Cu2GeLa2Mg2Si3 [C2], lattice parameters set to Mg2La2Ag2Si3Ge values
functional: vdW-DF-cx
electronic density of states near the Fermi level (within about 0.2 eV): 0.470 states/eV per atom

GaInN4Sc2 [P3m1]
functional: DFT (r2SCAN)
mean atomic volume: 14.0 Å^3/atom

AsGa4In2NP4 [P1]
functional: DFT (r2SCAN)
enthalpy of formation: -0.39 eV atom⁻¹

Ba2Sb2S5 [P21/c]
functional: DFT (LDA)
enthalpy of formation: -1.24 eV atom⁻¹

Co2ScSn [Fm-3m], pressure: 20 GPa
functional: HISS
remark: doubtful
mean atomic volume: 14.1 Å^3/atom
experimental value: Co2ScSn (Fm-3m) at ambient pressure: volume = 14.81 Å³/atom (diffraction)

Ag2ZnSiS4 [I-42m]
functional: DFT-PBEsol
me*: 0.19 m0

Ce2CoFe3P4 [C222]
functional: MACE-MPA-0 (machine-learned potential)
enthalpy of formation: -1.01 eV atom⁻¹

CdGaSbSe [R3m]
functional: hybrid DFT (HSE06)
lattice parameter a: 4.336 Å
unit-cell parameter c: 21.35 Å
D_calc: 5.485 g/cm3
average nearest-neighbor distance: 2.570 Å
average distance d_avg from Se to the 4 nearest atoms: 2.637 Å

GaAlN2 [Cm], +0.75% uniaxial strain along [100]
functional: SevenNet-l3i5 (machine-learned potential)
mean atomic volume: 11.2 Å^3/atom

Al3Hf2Ir3Mg3Ti [Imm2], (001)-plane biaxial strain: +1.5%
functional: MACE-MPA-0 (machine-learned potential)
mean atomic volume: 16.3 Å^3/atom

AsCuSSi [R3m]
functional: DFT-PBEsol
remark: without LO-TO splitting
top zone-centre optical mode: 545 cm^-1

AlGa2InSb4 [Amm2], (100)-plane biaxial strain: -2%
functional: B3LYP
calculated direct band gap: 1.148 eV

HfNi2Si2 [I4/mmm], at 15 GPa
functional: DFT (r2SCAN)
lattice parameter a: 3.626 Å
unit-cell parameter c: 9.476 Å
D_calc: 9.384 g/cm3
average nearest-neighbor distance: 2.321 Å
shortest Hf nearest-neighbour distance: 2.798 Å
longest Hf–X distance (X = first-shell neighbor): 2.983 Å

BaCdCu2Zn [I-4m2]
functional: DFT-PBEsol
remark: doubtful: it relaxed to a cell whose proportions differ from the given one's by over 8%
C33: 75.23 GPa
C44: 24.28 GPa
isotropic Poisson ratio (VRH): 0.373
isotropic aggregate VP: 3.296 km/s
transverse sound velocity vt of the polycrystalline aggregate: 1.483 km/s
elastic-constant Debye temperature TD: 180.9 K

AsISe [P21/m]
functional: DFT (LDA)
mean atomic volume: 28.2 Å^3/atom
experimental value: AsISe (P21/c): volume = 30.09 Å³/atom (diffraction)

HgMg2Te4Zn [Pmm2]
functional: DFT-PBEsol
mean atomic volume: 32.2 Å^3/atom

CuO (cupric oxide) [F-43m]
functional: MS-B86bl
electronic density of states near the Fermi level (within about 0.2 eV): 1.202 states/eV per atom
average band velocity magnitude at EF: 2.780 10⁵ m/s

Ag2O3 [Fdd2], -1.5% uniaxial strain along [001]
functional: SevenNet-l3i5+D3(BJ) (machine-learned potential)
remark: without LO-TO splitting
top zone-centre optical mode: 524 cm^-1

MoS3SnTe [P3m1]
functional: rVV10
enthalpy of formation: -0.44 eV atom⁻¹

As2CaO6 [P-31m]
functional: TASK
calculated band-gap energy: 5.43 eV

AlGa2N4Sc [Cmmm]
functional: PET-MAD-S 1.6 (machine-learned potential)
enthalpy of formation: -1.01 eV atom⁻¹

Ca2SCl2 [P-3m1]
functional: CAM-B3LYP
calculated direct band gap: 8.421 eV

GePb4Sn3 [Cmm2], uniaxial strain ∥ [001]: +3.6%, transverse dimensions constant
functional: DFT (r2SCAN)
electronic density of states near the Fermi level (within about 0.2 eV): 0.193 states/eV per atom
strain energy: 7.357 meV atom⁻¹
uniaxial stress (+ tensile, − compressive): 1.678 GPa

Ag2KMg2RbTe4 [C222]
functional: hybrid DFT (HSE06)
D_calc: 4.665 g/cm3
average nearest-neighbor distance: 3.059 Å
lattice parameter a: 6.426 Å
lattice parameter b: 15.51 Å
unit-cell parameter c: 6.424 Å
average distance d_avg from Rb to the 8 nearest atoms: 3.861 Å

Al5Cr [P6322]
functional: DFT (LDA)
electronic density of states near the Fermi level (within about 0.4 eV): 0.291 states/eV per atom

LiNaS [F-43m]
functional: DFT (LDA)
calculated band-gap energy: 3.17 eV

Au5AgSi [P4/mmm]
functional: DFT (LDA)
remark: doubtful
electronic density of states near the Fermi level (within about 0.2 eV): 0.325 states/eV per atom

AsB5PSb3 [R3m], (10-10)-plane biaxial strain: -1.5%
functional: hybrid DFT (HSE06)
calculated direct band gap: 1.697 eV
strain energy: 7.104 meV atom⁻¹
average in-plane normal stress (+ tensile, − compressive): -4.945 GPa

3R-molybdenum disulfide [R3m], pressure: 4 GPa
functional: rev-vdW-DF2
(V − V0)/V0: -6.689 %

NaNbSe3 [R-3]
functional: DFT-PBEsol
lowest zone-centre optic mode frequency (negative when imaginary): 44.56 cm^-1

HfSi4Ti2W [Pmm2]
functional: DFT-PBEsol
enthalpy of formation: -0.41 eV atom⁻¹

CNTi8 [Fm-3m]
functional: OFR2
calculated band-gap energy: 0.00 eV